Pd4Sb (space group C2/m)
functional: r2SCAN
theoretical band gap: 0.00 eV

Cs2PdSb2 (space group Cmcm, #63)
functional: HSE06
theoretical band gap: 1.25 eV

BiZr7W16O64 (space group R3, #146)
functional: HSE06
theoretical band gap: 2.00 eV

copper(III) fluoride (space group Fd-3m, #227)
functional: r2SCAN+U
theoretical band gap: 1.59 eV

metacinnabar (mercuric sulfide)
functional: HSE06
theoretical band gap: 0.39 eV
experiment: HgS (F-43m): optical gap = 0.54 eV (film, absorption edge from transmission and reflection)

Sr16Hf7TeO32 (space group P1)
functional: PBE0
theoretical band gap: 3.96 eV

KCuU2V2O12 (space group P21/c, #14)
functional: r2SCANh
theoretical band gap: 2.44 eV

CsAlO(TeO3) (space group Pnma, #62)
functional: r2SCAN
theoretical band gap: 4.08 eV